Computed values

| Crystal | Space group | Theory | Volume [Å³ per atom] | measured |
|---|---|---|---|---|
| CsGdZnTe3 | Cmcm | r2SCAN | 37 | volume = 35.98 Å³/atom (153 K, diffraction) |
| Tl2SnS3 | C2/m, No. 12 | LDA | 25 | volume = 27.15 Å³/atom (diffraction) |
| AlB2-type ErSi2 | - | BEEF-vdW | 19 | - |
| Fe2VSn | Fm-3m | r2SCAN | 14 | volume = 13.23 Å³/atom (diffraction) |